Computed values

GeNb$_{3}$S$_{6}$ (space group R$\bar{3}$c) by r²SCAN+rVV10 → ρ 4.63 g/cm^3, decomposition energy (negative if stable) -9 meV atom⁻¹, cohesive energy 5.42 eV per atom, DOS at the Fermi level 0.29 per eV per atom [experimental value: GeNb3S6 (2H-NbS2 superstructure, hexagonal): density 4.64 g/cm³ (calculated from lattice parameters, X-ray)]
CoGeTeO$_{6}$ (space group Cm) by r²SCAN+U → formation energy per atom -1.45 eV per atom
Al$_{7}$Zn$_{7}$CuGeP$_{8}$S$_{8}$ (space group Cm) by r²SCANh → calculated E$_{g}$ 1.63 eV
Ge$_{3}$Ir$_{2}$Te$_{3}$ (space group R$\bar{3}$) by HSE → calculated E$_{g}$ (direct) 1.29 eV, calculated E$_{g}$^SOC 1.28 eV
Co$_{3}$CaAs$_{8}$O$_{16}$ (space group P2) by r²SCAN+U → total magnetic moment per atom 0.11 μB/atom
NbHf$_{15}$Ge$_{16}$ (space group Cm) by a learned potential, at 300 K with vibrations, on a structure that the potential relaxed and DFT didn't → volume at 300 K from a machine-learned potential including vibrational effects 18.12 Å3/atom
Ag$_{2}$CaO$_{4}$ (space group I4$_{1}$/a) by r²SCAN → formation energy per atom -1.11 eV per atom
Zr2Mo3C5 (space group Cmcm) by r²SCAN → total magnetic moment per atom 0.00 μB/atom
Ru2TiSi (space group Fm-3m) by r²SCAN → formation energy per atom -0.97 eV per atom
FeTbB$_{4}$ (space group Pbam) by r²SCAN (remark: 4f moments left out; the magnetic order is undecided) → total magnetic moment per atom 0.25 μB/atom
Hg$_{3}$AsSCl (space group P3m1) by r²SCAN+rVV10 → average volume per atom 29.0 Å3/atom
NpCuKS$_{3}$ (space group Cmcm) by r²SCAN → average volume per atom 23.8 Å3/atom [experimental value: volume 23.42 Å³/atom (296 K, diffraction)]
Be$_{10}$Au$_{5}$Rh$_{7}$ (space group Amm2) by r²SCAN → average volume per atom 11.7 Å3/atom
NbV3O10 (space group P-4m2) by r²SCAN+rVV10 → ρ 3.75 g/cm^3, decomposition energy (negative if stable) 98 meV atom⁻¹, cohesive energy 6.10 eV per atom
HfInB (space group P-6m2) by r²SCAN+rVV10 → total magnetic moment per atom 0.00 μB/atom
Ir$_{4}$Zr$_{2}$Li$_{3}$Te$_{12}$ (space group P2/m) by a learned potential, at 300 K with vibrations, on a structure that the potential relaxed and DFT didn't → volume at 300 K from a machine-learned potential including vibrational effects 24.41 Å3/atom
Ti8C4N (space group R-3m) by r²SCAN → average volume per atom 12.2 Å3/atom
Ba$_{24}$LiSb$_{6}$I$_{29}$ (space group Cm), (1 0 0) slab by r²SCAN → γ$_{surf}$ 0.10 J m-2
IrB (space group P$\bar{6}$m2) by r²SCAN → formation energy per atom -0.21 eV per atom
IrGaNd$_{2}$O$_{6}$ (space group P2$_{1}$/c) by r²SCAN (remark: 4f moments left out) → total magnetic moment per atom 0.00 μB/atom
Nb$_{3}$TiO$_{4}$ (space group I4/mmm) by r²SCAN → total magnetic moment per atom 0.00 μB/atom
NbZrSrBaO$_{6}$ (space group R$\bar{3}$), gap: HSE06, wavelength: 589, thickness: 500 by r²SCAN with independent particles and HSE06's gap, at 589 nm → refractive index at 589 nm (for photon energies below the direct gap) 2.58, Δn at 589 nm (for hν < direct E$_{g}$) 1.029
Y6Ni23 (space group Fm-3m) by r²SCAN → formation energy per atom -0.28 eV per atom
Bi$_{16}$AgLu$_{14}$LaO$_{48}$ (space group P1), no spin by r²SCANh → average volume per atom 15.5 Å3/atom